Computed values

With MACE-MPA-0 (machine-learned potential), we obtain for MgCdZn2O4 (#25) (remark: without LO-TO splitting) a highest optical phonon frequency at Γ of 517 1/cm.
Calculations on a 2D sheet of ZrReSe4 with PBE yield a mean distance to the closest neighbouring atom of 2.567 Å, a height difference Δz between the highest and lowest atoms of 3.458 Å, an a-axis lattice constant of 3.458 Å, a cell parameter along the b axis of 6.046 Å and a Zr-site bond length averaged over the 6 nearest neighbours of 2.679 Å.
Calculations on fcc Co with optB86b-vdW yield a ΘD (elastic) of 517.0 K. Measurements on Co (Fm-3m) find a Debye temperature of 410 K (cubic).
Calculations on Ge4SSe3 (Pm) (-0.8% biaxial strain in the (001) plane) with rev-vdW-DF2 yield a calculated electronic band gap of 0.60 eV. As measured, GeS0.25Se0.75 (alloy, Pnma) has a band gap of 1.27 eV (nanostructure, diffuse reflectance).
Calculations on MnMoN2 (#194) with r2SCAN yield a D(E) averaged from about 0.2 eV below to about 0.2 eV above EF of 0.312 states/eV per atom and a largest on-site spin moment of 2.602 μ_B.
Calculations on Cu4TiS4 (#121) (external pressure of 20 GPa) with MACE-MPA-0 (machine-learned potential) yield a mean atomic volume of 14.7 Å³/atom.
Calculations on Na2WO4 (Fd-3m) (+2.4% biaxial strain in the (001) plane) with PBEsol yield an electron effective mass m* of 0.57 m_0.
With PBE+U, we obtain for CoTi3O7 (#148) a largest on-site spin moment of 2.700 μ_B.
Calculations on Ca2NH (#164) with PBE+D3(BJ) yield a mean atomic volume of 15.6 Å³/atom. Measurements on Ca2NH (Fd-3m) find a volume of 16.28 Å³/atom (293 K, diffraction).
With SevenNet-0+D3(BJ) (machine-learned potential), we obtain for YScGaN3 (#156) a lowest zone-centre optic mode frequency (negative when imaginary) of 89.25 1/cm.
With r2SCANh, we obtain for Al4As3Sb (#160) (external pressure of 2 GPa) a calculated lowest direct bandgap of 1.689 eV.
With r2SCAN, we obtain for Li2Ni2SeO6 (#12) a largest on-site spin moment of 1.650 μ_B.
Calculations on WMoO6 (#123) with LDA yield a formation energy per atom of -2.38 eV per atom.
Calculations on HgGaSeTe (P-6m2) with AM05 (remark: doubtful: it includes the strain energy of another functional's geometry) yield a formation energy per atom of -0.17 eV per atom.
Calculations on In2Ga6Se5S3 (#156) with HSE06@PBE yield a calculated lowest direct bandgap of 1.479 eV.
Calculations on Sr2GaSbO6 (#225) with WC yield a directionally averaged hole effective mass (harmonic mean) of 1.046 m_0.
With PBE0, we obtain for MgScS2I (I-4m2) (-0.75% biaxial strain in the (001) plane) a calculated electronic band gap of 3.86 eV.
Calculations on InAlO3 (#194) with HSE06@PBE yield a calculated lowest direct bandgap of 4.331 eV.
Calculations on Sn3P4 (#176) with LDA yield a formation energy per atom of 0.29 eV per atom.
With r2SCAN+rVV10, we obtain for Sr2ZrTiO6 (I4/m) a formation energy per atom of -3.58 eV per atom.
With PBE+D3(BJ), we obtain for ZrTiO4 (#164) a C33 of 41.12 GPa, a C44 of 4.46 GPa and a ν_VRH of 0.273.
With vdW-DF-C09, we obtain for Pb3ZrTi2O9 (#25) (under biaxial strain of +3% in the (010) plane, other dimensions fixed) a calculated lowest direct bandgap of 2.430 eV.
With PBE0@PBE, we obtain for HfZrO4 (#65) (biaxial ε∥ = -2%, (001) plane) a calculated electronic band gap of 6.54 eV.
Calculations on InGaN2 (#115) with PBEsol yield an a-axis lattice constant of 3.339 Å, a lattice constant c of 4.787 Å, a mass density of 6.613 g/cm^3, a mean distance to the closest neighbouring atom of 2.016 Å, a shortest N–neighbor distance in the first coordination shell of 1.974 Å and a first-shell N bond distance (max.) of 2.141 Å.
With PBEsol, we obtain for B3As2Sb (#156) (-2.4% uniaxial deformation along [0001], cell otherwise fixed) (remark: without LO-TO splitting) a highest optical phonon frequency at Γ of 726 1/cm.
Calculations on Cu3Zn2Al (#123) with PET-OMat-S (machine-learned potential) yield a bulk modulus B0 of 117 GPa.
Calculations on BaMgAsCl (P4/nmm) with PBE yield a D(E) averaged from about 0.2 eV below to about 0.2 eV above EF of 0.159 states/eV per atom.
With WC, we obtain for ZnMn4O8 (#166) a D(E) averaged from about 0.4 eV below to about 0.4 eV above EF of 0.457 states/eV per atom, a degree of spin polarisation around EF of -53.88 % and a largest on-site spin moment of 3.217 μ_B.
Calculations on TiWO4 (#65) (biaxial ε∥ = +1.2%, (001) plane) with CHGNet 0.3.0 (machine-learned potential) (remark: doubtful: it relaxed to a cell whose proportions differ from the given one's by over 8%) yield a mean atomic volume of 11.7 Å³/atom.
Calculations on rock-salt NaCl with MS2 yield an electron effective mass m* of 0.41 m_0.
With MACE-MPA-0 (machine-learned potential), we obtain for WMo2AlN4 (#8) (under biaxial strain of +2.25% in the (001) plane, other dimensions fixed) a ΔE vs. the undeformed cell of 13.16 meV/atom and a mean in-plane normal stress in the tension-positive convention of 7.268 GPa.
Calculations on Sn3Ge5 (#6) (external pressure of 0.5 GPa) with r2SCAN yield a D(E) averaged from about 0.4 eV below to about 0.4 eV above EF of 0.052 states/eV per atom.